| formula | space group | case | functional | remark | result | measured |
|---|---|---|---|---|---|---|
| wurtzite gallium nitride | - | [11-20] axis strained uniaxially by -1.2% | HSE06 hybrid DFT | - | mean atomic volume 11.3 A^3/atom | unstrained GaN (P63mc): volume = 11.52 Å³/atom (diffraction) |
| C1 Ga4 N2 O1 | No. 121 | cell parameters taken from Al4CN2O | optB88-vdW | - | theoretical band gap 2.05 eV | - |
| Ca4AuZn | P4/mmm | - | HSEsol | - | theoretical band gap 0.00 eV | - |
| Cd2MgS2Se | Imm2 | - | r2SCAN meta-GGA | - | mean atomic volume 25.6 A^3/atom | - |
| Al1 As2 Ga2 P1 | No. 44 | - | DFT-LDA | - | electron effective mass m* 0.08 mₑ | - |
| Sr2NbO4 | I4/mmm | +2% uniaxial strain along [110], other dimensions held | HSE06 hybrid DFT | - | theoretical band gap 0.00 eV | - |
| Ni2 Pt1 Y3 | No. 123 | - | BEEF-vdW | - | formation energy -0.68 eV per atom | - |
| RbLi2InBr5Cl | P1 | at 1 GPa | r2SCAN meta-GGA | - | length of lattice vector a 6.636 Å; b 6.668 Å; c 8.591 Å; mass density 3.574 g/cm³; average distance from each atom to its closest neighbor 2.659 Å; shortest Rb–X distance (X in the first shell) 3.162 Å | - |
| Al1 In3 S4 Se2 | No. 8 | - | DFT-LDA | doubtful | hole effective mass (harmonic mean over directions) 0.778 mₑ | - |
| In5 Ir1 La1 | No. 123 | - | DFT (PBEsol) | - | formation energy -0.44 eV per atom | - |
| Hg2 Se1 Te3 Zn2 | No. 115 | - | MACE-MPA-0 (machine-learned potential) | - | formation energy -0.36 eV per atom | - |
| SrCaHf2N4 | P4mm | - | LC-ωPBE | - | theoretical band gap 7.74 eV | - |
| La2OSeF2 | R-3m | - | SevenNet-l3i5 (machine-learned potential) | without LO-TO splitting | highest Γ-point phonon frequency 458 cm^-1 | - |
| RbYRuH6 | F-43m | - | r2SCAN meta-GGA | doubtful | hole effective mass (harmonic mean over directions) 5.729 mₑ | - |
| Cd2 Pb2 S1 Te3 | No. 156 | - | PET-MAD-S 1.6 (machine-learned potential) | - | formation energy -0.48 eV per atom | - |
| Mg2 Sr1 | No. 227 | - | DFT (PBEsol) | - | mass density 2.473 g/cm³; average distance from each atom to its closest neighbor 3.369 Å; length of lattice vector a 9.012 Å; ⟨dNN⟩ (Sr site, 16-fold coordination) 3.778 Å | - |